Simulation summary

| Compound | Space group | System | Functional | Result | lab value |
|---|---|---|---|---|---|
| D019 Fe3Ga | - | (10-10) in-plane biaxial strain of +0.8% | MS-B86bl | volume 12.1 Å³/atom | unstrained Fe3Ga (Pm-3m): volume 12.67 Å³/atom (diffraction) |
| Cd6HfO8 | Fm-3m | - | LDA | calculated band gap 0.18 eV | - |